{"compound": "CsKLi₄LaAcAs₄", "space_group": "Cm, monoclinic", "method": "TASK", "remark": "doubtful", "effective mass of electrons [m_0]": 0.58}
{"compound": "CoTeI", "space_group": "Pmmn", "system": "at 2 GPa", "method": "r2SCAN+rVV10", "remark": "without LO-TO splitting", "highest phonon wavenumber at q = 0 (without LO–TO splitting) [1/cm]": 265}
{"compound": "ZnGa3Si4", "space_group": "Imm2", "system": "on the lattice of ZnGa3Al4", "method": "v2-sregTM", "computed band gap [eV]": 0.0}
{"compound": "ordered K₀.₇₅Na₀.₂₅Cl", "space_group": "Cmmm, orthorhombic", "method": "MACE-MPA-0 (machine-learned potential)", "Hill shear modulus [GPa]": 9.10, "Hill Young's modulus E_H [GPa]": 23.10, "isotropic Poisson ratio (VRH)": 0.270, "isotropic aggregate V_P [km/s]": 3.869, "v_t (polycrystal) [km/s]": 2.172, "Debye temperature from elastic wave velocities [K]": 230.7}
{"compound": "SiS₂", "space_group": "Pna2₁, orthorhombic", "system": "+1.5% biaxial strain parallel to (001), zero out-of-plane strain", "method": "DFT (PBEsol)", "minimum optical phonon frequency ω_min at the Γ point (imaginary modes negative) [1/cm]": 83.45}
{"compound": "Pd2SSe", "space_group": "P-4m2", "method": "PET-OMAD-S (machine-learned potential)", "elastic tensor component C44 [GPa]": 8.02, "isotropic Poisson ratio (VRH)": 0.435, "isotropic aggregate V_P [km/s]": 4.004, "v_t (polycrystal) [km/s]": 1.355, "Debye temperature from elastic wave velocities [K]": 169.7}
{"compound": "Be₄Te₃O", "space_group": "P4̄3m, cubic", "method": "DFT (PBEsol)", "isotropic aggregate V_P [km/s]": 5.173, "v_t (polycrystal) [km/s]": 2.986, "Debye temperature from elastic wave velocities [K]": 381.9}
{"compound": "SnGe₃SSe₃", "space_group": "R3m, rhombohedral", "method": "r2SCAN meta-GGA", "remark": "doubtful: it relaxed to a cell whose proportions differ from the given one's by over 8%", "hole effective mass m_h* harmonically averaged over directions [m_0]": 0.387}
{"compound": "MgSc₂Se", "space_group": "R3̄m, rhombohedral", "method": "MACE-MPA-0 (machine-learned potential)", "bulk modulus B [GPa]": 52}
{"compound": "ordered Si₀.₅Ge₀.₁₂₅Sn₀.₃₇₅", "space_group": "Amm2, orthorhombic", "method": "HISS+SOC", "computed band gap [eV]": 0.4}
{"compound": "YLiSTe", "space_group": "R3̄m, rhombohedral", "method": "r2SCAN meta-GGA", "minimum optical phonon frequency ω_min at the Γ point (imaginary modes negative) [1/cm]": 60.15, "mean high-frequency relative permittivity": 6.114, "isotropically averaged refractive index n(λ → ∞)": 2.473, "birefringence (n_e − n_o)": -0.025}
{"compound": "MnSi₂", "space_group": "P6₂22, hexagonal", "method": "r2SCAN+rVV10", "magnetic moment per atom [Bohr magnetons per atom]": 0.3}
{"compound": "Gd₂MnCo₂", "space_group": "Immm, orthorhombic", "method": "PBEsol+DMFT", "long-time d-shell moment in the paramagnet (maximum over sites) [μB]": 2.778, "largest instantaneous d-shell magnetic moment [μB]": 3.146}
{"compound": "Ge2SO3", "space_group": "P21", "method": "DFT (PBEsol)", "mean high-frequency relative permittivity": 3.685, "isotropically averaged refractive index n(λ → ∞)": 1.920}
{"compound": "MgLiTe₂", "space_group": "Amm2, orthorhombic", "method": "DFT-LDA", "ΔE_f [eV per atom]": -0.7}
{"compound": "MgTe", "space_group": "P4₂/mnm, tetragonal", "system": "pressure: 1.5 GPa", "method": "optB88-vdW", "computed minimum direct energy gap [eV]": 2.226, "expt.": "MgTe (zincblende, F-43m) at ambient pressure: band gap = 3.4 eV (direct, low temperature)"}
{"compound": "A15 Cr₃Si", "system": "ε_biax = -1.2% in the (001) plane", "method": "PET-OMat-S (machine-learned potential)", "remark": "without LO-TO splitting", "highest phonon wavenumber at q = 0 (without LO–TO splitting) [1/cm]": 436}
{"compound": "Zr₃NiO", "space_group": "Cmcm, orthorhombic", "system": "ε_biax = +2% in the (001) plane", "method": "MACE-MPA-0 (machine-learned potential)", "minimum optical phonon frequency ω_min at the Γ point (imaginary modes negative) [1/cm]": 55.78}
{"compound": "La₂In₂O₂Se₃S", "space_group": "Pmc2₁, orthorhombic", "method": "r2SCAN meta-GGA", "effective mass of electrons [m_0]": 0.36}
{"compound": "InAl₂N₃", "space_group": "P3m1, trigonal", "system": "+2.25% biaxial strain parallel to (101̄0), zero out-of-plane strain", "method": "r2SCAN+D4", "remark": "doubtful", "mean high-frequency relative permittivity": 5.310, "isotropically averaged refractive index n(λ → ∞)": 2.304}
{"compound": "gahnite (ZnAl₂O₄)", "system": "ε_biax = -0.5% in the (001) plane", "method": "r2SCAN meta-GGA", "total energy per atom referenced to zero strain [meV per atom]": 0.491, "average of the two in-plane principal stresses (tension taken as positive) [GPa]": -1.474}
{"compound": "hexagonal La₂O₃", "system": "+2.4% biaxial strain parallel to (101̄0), zero out-of-plane strain", "method": "HSE06 hybrid DFT", "computed minimum direct energy gap [eV]": 5.361, "expt.": "La2O3 (C-form, Ia-3): optical gap = 5.6 eV (film, onset of strong absorption, UV absorption edge)"}
{"compound": "CuAlS₂", "space_group": "P6₃/mmc, hexagonal", "system": "uniaxial [112̄0] strain of +2.4%, laterally clamped", "method": "GAM", "minimum optical phonon frequency ω_min at the Γ point (imaginary modes negative) [1/cm]": 28.06, "mean high-frequency relative permittivity": 6.042, "isotropically averaged refractive index n(λ → ∞)": 2.458, "expt.": "unstrained CuAlS2 (chalcopyrite, I-42d): refractive index = 2.4"}
{"compound": "CaNb₂O₆", "space_group": "C2/m, monoclinic", "system": "ε_biax = +1% in the (001) plane", "method": "DFT (PBEsol)", "average volume per atom [Å^3/atom]": 14, "expt.": "unstrained CaNb2O6 (Pbcn): volume = 12.41 Å³/atom (diffraction)"}